Calculated properties

Formula	Space group	System	experimental value	Theory	Remark	Theoretical E_g [eV]
WSSe	P-3m1	+2.4% uniaxial strain along [1-100]	WSSe (P3m1): optical gap 1.84 eV (film, 1 layer, photoluminescence band centre)	PBE0	-	1.9
NaNbSe2	#194	+2.4% biaxial strain in the (0001) plane, other dimensions held	-	PBE0@PBE	-	1.4
CaO2Zn	#187	-	-	HSE06@PBE	-	2.2
CdMg2O4Zn	#8	-	-	GGA-PBEsol	-	1.3
MoO6W	#123	+0.5% biaxial strain in the (001) plane	-	LDA	doubtful: the gap is so narrow that the bands may be crossed or inverted	0.0
CdMg3S8Zn4	#6	-	-	HSE06@PBE	-	3.2
KNbO6SrW	#216	on the lattice of KCaWNbO6	-	r²SCAN	-	0.0
CdMnSeTe	#8	-	-	GGA-PBE	-	0.5
AlBN2	#164	at 1 GPa	-	PBE0@PBE	-	4.1
Ga3PAs2	Pmm2	-	-	HSE	-	1.9
HfSe2Te2Zr	#164	-1.5% biaxial strain in the (0001) plane	-	rev-vdW-DF2	-	0.0
O9Pb3Ti2Zr	#123	-	-	HSE	doubtful: the k-points may have missed a band edge, or a crossing of bands	2.9